compound, symmetry, system, method, remark, magnetic moment [μB per atom], experiment
Mg₇MnAs₄, #111, at a pressure of 1 GPa, RPBE, -, 0.26, -
Mn₅Tl₃O₁₄, #157, -, PBE+U, -, 0.46, -
MnBi₂Se₄, #12, -, DFT-HSE06, -, 0.71, -
MnCoAs4, P2/m, -, revPBE, -, 0.15, -
LaFe3Sn2, P6/mmm, -, DFT-PBE, -, 1.02, -
vanadium(IV) oxide(B), #12, (001)-plane biaxial strain: +1.6%, DFT-r2SCAN, -, 0.33, -
vanadium(II) selenide, #225, starting from the halite prototype, PW91, not the ground state, 1.34, -
BaNi₂PAs, #99, AFM stacking of FM (100) layers, DFT-PBE, -, 0.00, -
Fe₂CoNi₂, #107, "-3.6% [001] uniaxial strain, lateral dimensions fixed", DFT-PBEsol, -, 1.46, -
AuNi₃, #221, -, WC, -, 0.41, "Ni0.75Au0.25 (alloy, Fm-3m): saturation moment per atom 0.32 μB (quenched solid solution, from saturation magnetisation extrapolated to 0 K)"
VSSe, #186, using the MoSSe cell parameters, DFT-r2SCAN, -, 0.32, -
Co₄InTl, #187, at a pressure of 4 GPa, DFT-r2SCAN, -, 1.02, -
Cr₃SnO₈, #12, (001)-plane biaxial strain: +0.75%, DFT (LDA), -, 0.50, -
Na₄Cr₄PAs₃, #25, +1.6% axial strain in the [001] direction, DFT-PBEsol, -, 0.74, -
PdNi3, Pmmm, -, DFT-PBEsol, -, 0.59, "Ni0.75Pd0.25 (alloy, Fm-3m): saturation moment per atom 0.59 μB"
Gd3Co3Ga, Cmcm, -, PBE+U, -, 2.92, -